Computed values

RuCoNiAl3 [P4mm]
functional: DFT-r2SCAN
lattice constant a: 2.930 Å
lattice constant c: 8.503 Å
density: 6.816 g/cm³
mean distance to the nearest neighbour: 2.497 Å
mean distance from Co to its 14 nearest neighbours: 2.664 Å

orthorhombic NiNb2Si2 [Immm, No. 71]
functional: MACE-MPA-0 (machine-learned potential)
lowest optical phonon at the zone centre (negative if imaginary): 110.5 cm⁻¹

NbRhSi [F-43m]
functional: DFT-PBEsol
formation energy: -0.67 eV per atom

rutile germania [P42/mnm, No. 136], +1% uniaxial strain parallel to [110]
functional: r²SCAN+D3(BJ)
remark: without LO-TO splitting
highest zone-center phonon frequency: 854 cm⁻¹
lab value: unstrained GeO2 (rutile, P42/mnm): highest zone-centre phonon 870 cm⁻¹ (B2g Raman)

rhombohedral In6TeS12 [R-3, No. 148]
functional: PET-OMat-S (machine-learned potential)
remark: doubtful: it relaxed to a cell whose proportions differ from the given one's by over 8%
elastic constant C44: 11.49 GPa
Poisson's ratio (Hill average): 0.308
longitudinal speed of sound in a polycrystal: 3.113 km/s
transverse speed of sound in a polycrystal: 1.641 km/s
elastic Debye temperature: 185.0 K

tetragonal GaW4Ge [P4/mmm, No. 123]
functional: DFT-r2SCAN
resistivity times mean free path, ρλ (along c): 7.787 10⁻¹⁶ Ω m²

triclinic BaBTe3 [P1, No. 1]
functional: DFT-PBEsol
lowest optical phonon at the zone centre (negative if imaginary): 31.64 cm⁻¹

tetragonal CuAu2Mo [P4mm, No. 99]
functional: DFT-PBEsol
lowest optical phonon at the zone centre (negative if imaginary): 60.98 cm⁻¹

CsKZn2P2 [P-3m1]
functional: mTASK
hole mass (harmonic mean over directions): 0.266 m_e

rhombohedral AuCa2N [R3m, No. 160]
functional: PET-OMAD-S (machine-learned potential)
formation energy: -0.80 eV per atom

tetragonal CuRh [P4/nmm, No. 129]
functional: DFT-r2SCAN
resistivity from phonons at 300 K (in the basal plane): 12.71 μΩ cm
resistivity from phonons at 300 K (along c): 16.59 μΩ cm
electron-phonon coupling constant λ: 0.309
electrons' mean free path at 300 K: 7.034 nm

HfTaTi3Ir [R3m]
functional: vdW-DF3-opt2
calculated band gap: 0.00 eV

tetragonal CdCu2I4 [P-42m, No. 111]
functional: DFT-PBEsol
remark: without LO-TO splitting
highest zone-center phonon frequency: 151 cm⁻¹

orthorhombic GaNa2I3 [Immm, No. 71]
functional: WC
calculated smallest direct gap: 2.431 eV

monoclinic Nb3Li2NaO6 [Cm, No. 8]
functional: DFT-PBEsol
remark: doubtful
mean electron effective mass: 1.35 electron masses

tetragonal Al2Co3Cd [P4/mmm, No. 123]
functional: DFT-r2SCAN
resistivity at 300 K: 7.7 μΩ cm

tetragonal NbFr2SeBr5 [I4mm, No. 107]
functional: PET-MAD-S 1.6 (machine-learned potential)
formation energy: -1.61 eV per atom

hexagonal Cu3Ni2Sr [P6/mmm, No. 191]
functional: WC
remark: doubtful
density of states within about 0.2 eV of the Fermi level: 0.517 states/eV per atom

beta-hafnium nitride bromide
functional: rVV10
volume: 18.8 Å³ per atom
lab value: HfNBr (Pmmn): volume 21.12 Å³/atom (diffraction)

monoclinic Sn2Pb2TeSSe2 [Pm, No. 6]
functional: DFT (LDA)
remark: doubtful: it includes the strain energy of another functional's geometry
formation energy: -0.40 eV per atom

zincblende tin carbide
functional: PET-OMAD-S (machine-learned potential)
shear modulus (Hill average): 80.24 GPa
Young's modulus (Hill average): 199.1 GPa
highest zone-centre vibration of the computed cell: 626.7 cm⁻¹
energy of mixing from C and Sn in the Fd-3m structure: 755.3 meV/atom
Poisson's ratio (Hill average): 0.241
longitudinal speed of sound in a polycrystal: 5.875 km/s

orthorhombic In2Ca3Ge [Cmmm, No. 65]
functional: r²SCAN+rVV10
calculated band gap: 0.00 eV

cubic AuPt [Pm-3m, No. 221]
functional: DFT-PBEsol
remark: without LO-TO splitting
highest zone-center phonon frequency: 160 cm⁻¹

trigonal In2Al2AsBi3 [P3m1, No. 156]
functional: DFT (LDA)
formation energy: -0.03 eV per atom

cubic PtRb2 [Fm-3m, No. 225]
functional: DFT-PBEsol
static dielectric constant: 8.5

rhombohedral PbLiNO [R3m, No. 160]
functional: DFT (LDA)
remark: doubtful: the gap is so narrow that the bands may be crossed or inverted
calculated band gap: 0.08 eV

tetragonal Au4TiSc3 [P4/mmm, No. 123]
functional: MACE-MPA-0 (machine-learned potential)
formation energy: -0.68 eV per atom

rhombohedral Ga2Au2Se3Te [R3m, No. 160]
functional: r²SCAN+D3(BJ)
density: 6.989 g/cm³
mean distance to the nearest neighbour: 2.481 Å
lattice constant a: 4.037 Å
lattice constant c: 45.33 Å
mean distance from the Au site to its 4 nearest neighbours: 2.539 Å

L11 CuPt [R-3m, No. 166]
functional: TPSS
density of states within about 0.2 eV of the Fermi level: 0.420 states/eV per atom
mean Fermi velocity: 7.535 10⁵ m/s

RaSrS2 [R-3m]
functional: r²SCAN+D3(BJ)
volume: 31.3 Å³ per atom

tetragonal ZnCdMg6S8 [P4/mmm, No. 123]
functional: MACE-MPA-0 (machine-learned potential)
volume: 18.1 Å³ per atom

rhombohedral SnZn4Te5 [R-3m, No. 166]
functional: PET-MAD-S 1.6 (machine-learned potential)
volume: 25.1 Å³ per atom